DFT results

Task: estimate the r²SCAN+DMFT at 600 K with a fixed double counting, paramagnetic result for Fe4RhPd (P3m1, No. 156) (double counting: fixed, bands: r2scan, kelvin: 600).
Answer: paramagnetic DMFT band gap 0.0 eV, maximum single-axis long-lived local moment of the paramagnetic phase from DMFT 2.63 Bohr magnetons and largest instantaneous local magnetic moment along one axis from DMFT 2.83 Bohr magnetons

Task: estimate the r²SCAN+rVV10 result for Sb2SiTe5 (I4/mmm).
Answer: ρ 6.42 g cm⁻³, formation energy with respect to competing phases 271 meV/atom, E_coh per atom 2.72 eV per atom and DOS at EF 0.70 per eV per atom

Task: estimate the r²SCAN, harmonic result for calcium carbide (P2, No. 3).
Answer: lowest zone-center optical phonon frequency from r2SCAN (imaginary modes shown as negative) 112 cm^-1, highest Γ-point phonon frequency without LO-TO splitting (r2SCAN) 1876 cm^-1, DFT (r2SCAN) frequency of the lowest-lying period-doubling lattice mode (imaginary taken as negative) 37 cm^-1, frequency of the leading phonon instability in r²SCAN (negative, 0 if no mode is unstable) 0 cm^-1, r²SCAN maximum phonon frequency ω_max 1949 cm^-1 and r2SCAN phonon frequency averaged over all modes 495 cm^-1
In experiments on CaC2 (I4/mmm), the highest zone-centre phonon is 1860 cm⁻¹ (powder).

Task: estimate the r2SCAN result for Fe6H (C2/m).
Answer: calculated E_gap 0.00 eV

Q: What does r²SCAN+rVV10 give for MnTiTe2 (P-3m1, No. 164)?
A: The total magnetic moment per atom is 0.00 Bohr magnetons per atom.

Q: What does PBEsol give for ScCoNiSn (F-43m, No. 216)?
A: The formation energy per atom is -0.48 eV per atom.

Q: What does r2SCAN give for Ti2V3S6 (R-3)?
A: The bulk modulus B is 93 GPa.

Q: What does r²SCAN+rVV10 give for Ag2Zn3SiAs4 (Pmma, No. 51)?
A: The average volume per atom is 20.1 A^3/atom.

Q: What does r²SCAN+rVV10 give for Cd4MnTeSe4 (I-4, No. 82)?
A: The formation energy per atom is -0.71 eV per atom.

Task: estimate the r2SCAN result for TaV2In (P4/mmm, No. 123).
Answer: formation energy per atom -0.10 eV per atom

Task: estimate the LDA result for V6Rh7Bi7 (R3, No. 146) (remark: the magnetic order is undecided).
Answer: total magnetic moment per atom 0.10 Bohr magnetons per atom

Task: estimate the r2SCAN result for Mg9Tc(CN2)10 (P-3m1, No. 164) (remark: the magnetic order is undecided).
Answer: total magnetic moment per atom 0.03 Bohr magnetons per atom